Calculated properties

- TlAg₂I₃ [P-4m2]: HSE06 calculated band gap 2.7 eV
- Tl₂PtI₅Cl [P2₁]: HSE06 calculated band gap 1.4 eV
- Ni₃SiAs₅ [Pmn2₁]: r2SCAN calculated band gap 0.0 eV
- AcOCl (actinium oxychloride) [P4/nmm]: HSE06 calculated band gap 5.7 eV
- Tl4ZnTe3 [Iba2]: HSE06 calculated band gap 0.8 eV
- AgBiOI₂ [P2₁/m]: HSE06 calculated band gap 1.4 eV
- NaAg₃Te₂ [P2₁]: PBE calculated band gap 0.0 eV
- TlCl₃ (thallic chloride) [Fdd2]: r2SCAN calculated band gap 2.0 eV
- Rb₂NaMnCl₆ [I4/mmm]: r²SCAN+U+rVV10 calculated band gap 0.4 eV
- MgFe₂O₄ (magnesium ferrite) [Cmcm]: HSE06 calculated band gap 3.1 eV
- Ba₂Ag₂BeS₄ [Fddd]: r²SCAN+rVV10 calculated band gap 2.1 eV
- TaBO₄ (tantalum orthoborate) [I-4]: HSE06 calculated band gap 6.5 eV
- SnClF (stannous chlorofluoride) [Pnma]: HSE06 calculated band gap 4.2 eV
- Tl₂HgTe₄ [I-4]: HSE06 calculated band gap 0.4 eV
- Sr2MnUO6 [P21/c]: r2SCAN calculated band gap 0.4 eV
- NaCoMoO₄(OH) [Cc]: r²SCAN+U calculated band gap 2.8 eV
- CsScTe2 [I-42d]: r²SCANh calculated band gap 3.0 eV
- SrNi₄Si₂ [I4/mcm]: r2SCAN calculated band gap 0.0 eV
- BN (boron nitride) [P6₃/mmc]: DD-RSH-CAM calculated band gap 6.9 eV [experiment: band gap 6.4 eV (hexagonal, approximate)]
- KBBF (potassium fluoroboratoberyllate): HSE06 calculated band gap 7.9 eV [experiment: optical gap 8.43 eV (UV absorption edge)]
- TiOsAs [P4/nmm]: HSE06 calculated band gap 0.0 eV
- CrOF2 [P3112]: PBE calculated band gap 0.6 eV
- cubic RbCdF3 [Pm-3m]: HSE06 calculated band gap 5.2 eV
- Ge₂OsS₂ [P2₁/c]: HSE06 calculated band gap 0.8 eV
- Ba₂YO₃Cl [P4/nmm]: HSE06 calculated band gap 4.9 eV
- CsBF₄ (cesium fluoborate) [F-43m]: r²SCAN0 calculated band gap 10.8 eV
- CsXeF2(BF4) [P3m1]: r²SCANh calculated band gap 5.3 eV
- Li3B13N14 [P21]: r²SCANh calculated band gap 2.7 eV
- BaSr₂Bi₂ [P-3m1]: HSE06 calculated band gap 1.4 eV
- Na₂YCuSe₃ [P2₁/m]: HSE06 calculated band gap 1.8 eV
- CaLu₂O₄ [R-3m]: G0W0 with spin-orbit coupling calculated band gap 6.2 eV
- Na3AlP2 [Ibam]: HSE06 calculated band gap 2.2 eV